Simulation summary

SiCO₄ (P2) was studied in DFT (PBE), where its theoretical smallest direct gap equals 6.603 eV.
Within HSE06@PBE, ZrO2 (Pca21) (-1.5% uniaxial strain along [010]) is found to have a theoretical smallest direct gap of 5.966 eV. Measurements on unstrained ZrO2 (monoclinic, P21/c) find a smallest direct gap of 5.3 eV (electron energy loss spectroscopy).
Lu2Ge2O7 (Fd-3m) (on the lattice of Lu2Zr2O7) was studied in PBE0, where its theoretical smallest direct gap equals 4.164 eV.
KBr₂Cl (P4/mmm) was studied in HSE06@PBE, where its theoretical smallest direct gap equals 2.805 eV.
Within HSE06@PBE, a 2D sheet of Al₆TeSe₃S₂ is found to have a theoretical smallest direct gap of 2.743 eV.
WMoSe₂Te₂ (P-6m2) (+1.2% biaxial strain in the (0001) plane) was studied in HSE06@PBE (remark: doubtful: the step to a band edge, which was taken from another method's bands, may not hold here), where its theoretical smallest direct gap equals 0.910 eV.
Within PBE+D4, K₂NaGaP₂ (Ibam) (-1.5% uniaxial strain along [010]) is found to have a theoretical smallest direct gap of 1.438 eV.
Within DFT (PBE), In₂GaAl₃Sb₆ (Cm) is found to have a theoretical smallest direct gap of 0.203 eV.